With DFT (LDA), we obtain for AgI (space group Fm-3m) (remark: without LO-TO splitting) a top zone-centre optical mode of 78 cm⁻¹. Measurements on AgI (P63mc) find a highest zone-centre phonon of 112 cm⁻¹ (nanostructure, Raman scattering).